When Fe$_{6}$CoNi$_{5}$ (space group P4/mmm) ((001) in-plane biaxial strain of +3%, no out-of-plane cell relaxation) is calculated with PBEsol (remark: doubtful: the average over energy may be far from the value at the Fermi level itself, and can even change the other way), the average DOS within approximately ±0.4 eV of the Fermi level is 0.893 states/eV per atom.
Experiment gives InTe (Fm-3m) a volume of 29.22 Å³/atom (diffraction). We ran PBEsol on InTe (space group I4/mcm) and found that its volume per atom is 30.6 Å3/atom.
We ran r2SCAN on Nb$_{4}$TaVC$_{2}$N$_{4}$ (space group Cm) and found that its lattice parameter a is 5.909 Å, its unit-cell parameter b is 5.669 Å, its c lattice constant is 7.811 Å, its mass per unit volume is 8.837 g/cm3, its mean nearest-neighbour distance is 2.206 Å and its angle between the a and c axes of the conventional cell is 100.9 degrees.
We ran MACE-MPA-0 (machine-learned potential) on L10 FeNi (space group P4/mmm) and found that its lowest zone-center optical phonon frequency (negative if imaginary) is 167.7 1/cm.
We ran PBEsol on Pb$_{2}$LaNbO$_{6}$ (space group Pmm2) (under uniaxial strain of -3% in the [001] direction) and found that its volume per atom is 16.9 Å3/atom.
We ran PBEsol on Pb$_{2}$SnTiO$_{6}$ (space group P4mm) (initialized in the P4mm phase) and found that its lattice parameter a is 5.616 Å, its c lattice constant is 4.177 Å, its mass per unit volume is 8.534 g/cm3, its mean nearest-neighbour distance is 2.047 Å and its shortest interatomic distance involving Pb is 2.543 Å.
We ran PBEsol on rutile NiF$_{2}$ (space group P4$_{2}$/mnm) (remark: without LO-TO splitting) and found that its highest optical phonon frequency at Γ is 494 1/cm.
When CsRbMnH$_{6}$ (space group F$\bar{4}$3m) (with the lattice vectors of CsKMnH$_{6}$) is calculated with HSE06 (remark: doubtful: the step to a band edge, which was taken from another method's bands, may not hold here), the theoretical bandgap is 4.38 eV.